Computed values

formula  space group  system  experiment  method  result
tetragonal CNZr2  P4/mmm, no. 123  S-on-N substitution (S_N), 1 in every 8 substituted  -  DFT-PBEsol  lattice constant a 3.294 Å; lattice constant c 4.643 Å; mean distance from the doped site to its 6 nearest neighbours 2.475 Å; change in volume per atom 2.774 %
cubic zirconium nitride  -  Nb-on-Zr substitution (Nb_Zr), 12.5% Nb doping  -  DFT-PBE  lattice constant a 4.573 Å; mean distance from the doped site to its 6 nearest neighbours 2.283 Å; change in volume per atom -1.499 %
orthorhombic Cd4HgMg2Te8Zn  Imm2, no. 44  Sb-on-Te substitution (Sb_Te) (next to 2 Cd, 1 Mg and 1 Zn), 6.25% Sb doping  -  DFT-PBE  lattice constant a 9.305 Å; lattice constant b 9.162 Å; lattice constant c 13.12 Å; mean distance from the doped site to its 4 nearest neighbours 2.782 Å; change in volume per atom -0.012 %
orthorhombic Cl3FeK  Pnma, no. 62  -  a = 8.715, b = 3.845, c = 14.15 Å (diffraction, on the paper's own axes)  DFT-PBEsol  lattice constant a 8.583 Å; lattice constant b 3.661 Å; lattice constant c 14.19 Å; density 2.998 g/cm³; mean distance to the nearest neighbour 2.549 Å; shortest distance between two atoms 2.359 Å